First-principles data

PET-OMat-S+D3(BJ) (machine-learned potential) gives α-Ga4GeO8 (sheared by +4.5% between the [010] and [001] axes) a strain energy of 5.887 meV/atom and a τ of 3.732 GPa. PBE+D3(BJ) gives BiPF10 in P-1 ((010) biaxial strain, ε = +1%) a maximum first-shell bond length around bismuth of 2.227 Å and an out-of-plane strain ε⊥ for the (010) orientation of -0.682 %. PBE predicts that Pb2HfNbO6 in Pmm2 has a ρ_calc of 9.192 g/cm3, an avg. NN distance rNN of 2.145 Å, a unit-cell parameter a of 4.130 Å, a b of 8.279 Å, a lattice parameter c of 4.130 Å and an average Nb-site bond length (5 nearest neighbors) of 2.045 Å. MACE-MPA-0+D3(BJ) (machine-learned potential) gives Al4PAs3 in Cm ((001) biaxial strain, ε = -1.5%) a strain energy of 3.758 meV/atom and an average in-plane stress (tensile positive) of -1.822 GPa. r2SCAN predicts that GeSi3 in P2/m has a calculated band gap of 0.43 eV. PBEsol predicts that HfWO4 in P21 (sheared by +4.5% between the [100] and [010] axes) has a strain energy of 8.000 meV/atom and a τ of 5.220 GPa. PBE+D3(BJ) predicts that rock-salt AgCl ((111) biaxial strain, ε = +0.8%) (remark: without LO-TO splitting) has a maximum zone-center phonon frequency (no LO-TO splitting) of 118 cm⁻¹. When unstrained AgCl (Fm-3m) is measured, the highest zone-centre phonon is 119 cm⁻¹ (25 K, far-infrared reflection). PBEsol gives calcite LuBO3 in R-3c ((0001) biaxial strain, ε = +1%) a cell volume per atom of 11.3 Å3/atom. Measurements on unstrained LuBO3 (R-3c) find a volume of 11.31 Å³/atom (diffraction).